{"compound": "GeScSbSe₄", "space_group": "No. 119", "method": "PBEsol", "calculated density [g/cm^3]": 5.451, "mean nearest-neighbor separation [Å]": 2.724, "unit-cell edge length a [Å]": 5.550, "lattice parameter c [Å]": 10.98, "average distance from the Sc site to its 6 nearest neighbors [Å]": 2.735}
{"compound": "Sr₂NbPbO₆", "space_group": "No. 123", "method": "r2SCAN", "calculated density [g/cm^3]": 6.287, "mean nearest-neighbor separation [Å]": 2.197, "unit-cell edge length a [Å]": 6.016, "lattice parameter c [Å]": 4.170, "average distance from the Pb site to its 6 nearest neighbors [Å]": 2.232}
{"compound": "NbTa₂Si₆", "space_group": "No. 21", "method": "PBE", "calculated density [g/cm^3]": 7.813, "mean nearest-neighbor separation [Å]": 2.586, "unit-cell edge length a [Å]": 4.810, "b lattice parameter [Å]": 8.336, "lattice parameter c [Å]": 6.607, "average distance from the Ta site to its 10 nearest neighbors [Å]": 2.717}
{"compound": "BaTiInSi₂", "space_group": "No. 65", "method": "PBE", "calculated density [g/cm^3]": 5.025, "mean nearest-neighbor separation [Å]": 2.732, "unit-cell edge length a [Å]": 11.01, "b lattice parameter [Å]": 11.29, "lattice parameter c [Å]": 3.785, "average distance from the Ti site to its 6 nearest neighbors [Å]": 2.697}
{"compound": "Pb₃SiO₈", "space_group": "No. 65", "method": "PBE", "calculated density [g/cm^3]": 8.376, "mean nearest-neighbor separation [Å]": 1.970, "unit-cell edge length a [Å]": 6.859, "b lattice parameter [Å]": 6.868, "lattice parameter c [Å]": 6.545, "average distance from the Pb site to its 6 nearest neighbors [Å]": 2.201}
{"compound": "Pt₂CoIrSi₄", "space_group": "No. 6", "method": "PBE", "calculated density [g/cm^3]": 10.99, "mean nearest-neighbor separation [Å]": 2.378, "unit-cell edge length a [Å]": 5.390, "b lattice parameter [Å]": 3.505, "lattice parameter c [Å]": 6.025, "angle β between the conventional lattice vectors a and c [°]": 90.20}
{"compound": "Sc3Ga3WO12", "space_group": "R3", "method": "PBEsol", "calculated density [g/cm^3]": 5.848, "mean nearest-neighbor separation [Å]": 1.930, "unit-cell edge length a [Å]": 9.134, "lattice parameter c [Å]": 8.488, "average distance from the Sc site to its 7 nearest neighbors [Å]": 2.173}
{"compound": "PtCoNi2B2", "space_group": "Fmm2", "method": "PBEsol", "calculated density [g/cm^3]": 11.58, "mean nearest-neighbor separation [Å]": 2.146, "unit-cell edge length a [Å]": 4.357, "b lattice parameter [Å]": 7.155, "lattice parameter c [Å]": 7.233, "average distance from the Pt site to its 15 nearest neighbors [Å]": 2.533}
{"compound": "SiSn", "space_group": "No. 186", "method": "PBEsol", "calculated density [g/cm^3]": 4.527, "mean nearest-neighbor separation [Å]": 2.592, "unit-cell edge length a [Å]": 4.225, "lattice parameter c [Å]": 6.965, "shortest Sn nearest-neighbor distance [Å]": 2.592}
{"compound": "Ti₃NbC₄", "space_group": "No. 215", "method": "LDA", "calculated density [g/cm^3]": 4.615, "mean nearest-neighbor separation [Å]": 2.024, "unit-cell edge length a [Å]": 4.678, "average distance from the Nb site to its 4 nearest neighbors [Å]": 2.038}
{"compound": "Cu2Ag4GaSi", "space_group": "R-3m", "method": "PBE", "calculated density [g/cm^3]": 8.656, "mean nearest-neighbor separation [Å]": 2.711, "unit-cell edge length a [Å]": 4.469, "lattice parameter c [Å]": 21.84, "average distance from the Cu site to its 8 nearest neighbors [Å]": 2.735}
{"compound": "PbSrF₄", "space_group": "No. 166", "method": "PBEsol", "calculated density [g/cm^3]": 6.211, "mean nearest-neighbor separation [Å]": 2.506, "unit-cell edge length a [Å]": 4.126}
{"compound": "Al₂Ga₂SbBi₃", "space_group": "No. 6", "method": "PBEsol", "calculated density [g/cm^3]": 7.383, "mean nearest-neighbor separation [Å]": 2.836, "unit-cell edge length a [Å]": 5.537, "b lattice parameter [Å]": 4.366, "lattice parameter c [Å]": 8.766, "angle β between the conventional lattice vectors a and c [°]": 90.66}
{"compound": "CrB-type scandium monosilicide", "method": "r2SCAN", "calculated density [g/cm^3]": 3.345, "mean nearest-neighbor separation [Å]": 2.600, "unit-cell edge length a [Å]": 3.997, "b lattice parameter [Å]": 9.908, "lattice parameter c [Å]": 3.662, "average distance from the Sc site to its 15 nearest neighbors [Å]": 3.178, "experimental value": "density 3.36 g/cm³ (CrB type), a = 3.988, b = 9.882, c = 3.659 Å (powder, experimental cell quoted from ICSD 42946, on the paper's own axes)"}
{"compound": "Ti₄S₄Se₃Te", "space_group": "No. 156", "method": "PBE+D3(BJ)", "calculated density [g/cm^3]": 4.724, "mean nearest-neighbor separation [Å]": 2.509, "unit-cell edge length a [Å]": 3.387, "lattice parameter c [Å]": 24.20, "average distance from the Ti site to its 6 nearest neighbors [Å]": 2.523}
{"compound": "ZrWS₄", "space_group": "No. 187", "method": "PBE+D3(BJ)", "calculated density [g/cm^3]": 5.786, "mean nearest-neighbor separation [Å]": 2.484, "unit-cell edge length a [Å]": 3.329, "lattice parameter c [Å]": 12.06, "average distance from the W site to its 6 nearest neighbors [Å]": 2.447}